Compound; Space group; Case; lab value; Functional; Remark; Result
bismuth copper selenium oxide; P4/nmm; -; bulk modulus 83 GPa (powder, synchrotron XRD in diamond anvil cell); r2SCAN+rVV10; -; bulk modulus B 91 GPa
Nd2WO6; P212121; -; Nd2WO6 (monoclinic, scheelite-related, C2/c): density 7.55 g/cm³ (single crystal, X-ray density, X-ray diffraction); r2SCAN+U; -; crystallographic density Dx 7.10 g/cm³
BaAcN4; C2/m; -; -; r2SCAN, from the Fermi surface; -; mean free-carrier plasma frequency ωpl 2.40 eV
HfWC2; P6_3/mmc; -; -; r²SCAN; -; atomic volume 11.2 A^3/atom
Zn3CrN4; Pmn2_1; -; -; r²SCAN; -; "crystallographic density Dx 5.60 g/cm³; ΔE vs. competing phases -36 meV/atom; cohesive energy (E_coh) 3.65 eV atom⁻¹"
MgAl3As3Te; Pmn2_1; -; -; r²SCAN; -; "shear modulus 31 GPa; modulus of elasticity 79 GPa"
Te9S; P3_121; -; -; r²SCAN; -; atomic volume 35.3 A^3/atom
Pb3MoO6; P2_1/m; -; -; Meep, on r2SCAN with the gap of HSE06; -; "polarization contrast ratio of the wire grid at a wavelength of 193 nm 36.8 dB; TM transmittance of the wire grid at 193 nm 26 %"
Sc2RuGe; F-43m; temperature: 300; -; HSE; -; "c-axis κl at room temperature obtained by solving the BTE at the HSE06 level 1.75 W/m-K; relative increase in HSE06 κph at room temperature with all elements monoisotopic 0.4 %"
CuAuO2; P2_1/c; temperature: 600, bands: hse06, carriers: holes, doping: 19; -; phonons at Γ and the response to a field (r2SCAN+U); -; "zero-frequency dielectric constant ε(0) given to AMSET 14.8; polar phonon effective energy ħω_eff 22 meV"
TiWO4 (100) surface; P2_1/m; -; -; r²SCAN; -; work function 6.07 eV
Ag2BeSiSe4; Pmn2_1; -; -; r²SCAN; -; "crystallographic density Dx 5.26 g/cm³; ΔE vs. competing phases 48 meV/atom; cohesive energy (E_coh) 3.49 eV atom⁻¹"
Cu2Si2As3P; C2; -; -; r²SCAN; -; atomic volume 19.6 A^3/atom
Li5Sc4WIr4AuSn5; I-4; -; -; r2SCANh; without LO-TO splitting; maximum zone-center phonon frequency (no LO-TO splitting) 405 cm⁻¹
barium cuprate; P3_121; -; -; r2SCAN+U; -; "crystallographic density Dx 5.86 g/cm³; ΔE vs. competing phases 86 meV/atom"
WTe5; Cmcm; -; -; vdW-DF-cx; -; E_f 0.12 eV atom⁻¹
aluminum orthoarsenate; I4_1md; -; -; HSE; -; theoretical VBM–CBM gap 3.04 eV
ZnGa4As4S; Cm; -; -; r²SCAN; -; theoretical VBM–CBM gap 1.20 eV
nitrosyl fluoroborate; Pnma; -; -; BSE on r2SCAN; -; "linear dichroism at the O 1s absorption edge 10.49 Mb; redshift of the first oxygen K-edge peak from the conduction band onset by the Bethe-Salpeter equation 7.7 eV"
Ti3NbW2C6; C2/m; -; -; GGA-PBEsol; -; "crystallographic density Dx 9.22 g/cm³; ΔE vs. competing phases 64 meV/atom; N(EF) 0.36 per eV per atom"
CoAl5Te3O18 (130) surface; Cmm2; without spin polarization; -; r²SCAN; -; surface energy γ 1.73 J/m^2
BaGd2O4; Pnma; -; -; r²SCAN; -; atomic volume 16.1 A^3/atom
HfZrCu (310) surface; C2/m; -; -; r²SCAN; -; surface energy γ 1.83 J/m^2
LiVRuSi; P4/nmm; -; -; HSE; -; theoretical lowest direct bandgap 0.36 eV